{"compound": "NaV2O4", "space_group": "C2/c", "method": "G₀W₀@HSE06", "minimum direct quasiparticle gap within a single spin channel (G_0W_0, HSE06 starting point) [eV]": 2.07, "spin splitting of the conduction band edge (HSE06+G0W0) [eV]": 0.43, "E_g (G0W0/HSE06) [eV]": 2.05, "splitting between majority- and minority-spin valence band edges in HSE06-based G0W0 [eV]": 2.89}
{"compound": "VMgO3", "space_group": "Cmcm", "method": "G₀W₀@HSE06", "minimum direct quasiparticle gap within a single spin channel (G_0W_0, HSE06 starting point) [eV]": 5.21, "spin splitting of the conduction band edge (HSE06+G0W0) [eV]": 0.00, "E_g (G0W0/HSE06) [eV]": 5.20, "splitting between majority- and minority-spin valence band edges in HSE06-based G0W0 [eV]": 0.00}
{"compound": "NiTeO4", "space_group": "P2_1/c", "method": "G₀W₀@HSE06", "minimum direct quasiparticle gap within a single spin channel (G_0W_0, HSE06 starting point) [eV]": 3.37, "spin splitting of the conduction band edge (HSE06+G0W0) [eV]": 0.00, "E_g (G0W0/HSE06) [eV]": 3.34, "splitting between majority- and minority-spin valence band edges in HSE06-based G0W0 [eV]": 0.00}
{"compound": "VMg4O5", "space_group": "I4/m", "method": "G₀W₀@HSE06", "minimum direct quasiparticle gap within a single spin channel (G_0W_0, HSE06 starting point) [eV]": 4.31, "spin splitting of the conduction band edge (HSE06+G0W0) [eV]": 0.00, "E_g (G0W0/HSE06) [eV]": 4.31, "splitting between majority- and minority-spin valence band edges in HSE06-based G0W0 [eV]": 0.00}
{"compound": "h-ferroferric oxide", "space_group": "Cmcm", "method": "G₀W₀@HSE06", "minimum direct quasiparticle gap within a single spin channel (G_0W_0, HSE06 starting point) [eV]": 1.51, "spin splitting of the conduction band edge (HSE06+G0W0) [eV]": 0.00, "E_g (G0W0/HSE06) [eV]": 1.33, "splitting between majority- and minority-spin valence band edges in HSE06-based G0W0 [eV]": 0.00}
{"compound": "NiWO4", "space_group": "P2/c", "measured": "optical gap = 3.0 eV (from a Tauc plot that assumes an indirect gap, at room temperature, by optical absorption, on a platelet of compacted powder)", "method": "G₀W₀@HSE06", "minimum direct quasiparticle gap within a single spin channel (G_0W_0, HSE06 starting point) [eV]": 4.68, "spin splitting of the conduction band edge (HSE06+G0W0) [eV]": 0.00, "E_g (G0W0/HSE06) [eV]": 4.60, "splitting between majority- and minority-spin valence band edges in HSE06-based G0W0 [eV]": 0.00}
{"compound": "VCuF6", "space_group": "P-1", "method": "G₀W₀@HSE06", "minimum direct quasiparticle gap within a single spin channel (G_0W_0, HSE06 starting point) [eV]": 5.25, "spin splitting of the conduction band edge (HSE06+G0W0) [eV]": 0.60, "E_g (G0W0/HSE06) [eV]": 5.25, "splitting between majority- and minority-spin valence band edges in HSE06-based G0W0 [eV]": 1.54}
{"compound": "Ti2CuO5", "space_group": "C2/c", "method": "G₀W₀@HSE06", "minimum direct quasiparticle gap within a single spin channel (G_0W_0, HSE06 starting point) [eV]": 3.98, "spin splitting of the conduction band edge (HSE06+G0W0) [eV]": 0.00, "E_g (G0W0/HSE06) [eV]": 3.93, "splitting between majority- and minority-spin valence band edges in HSE06-based G0W0 [eV]": 0.00}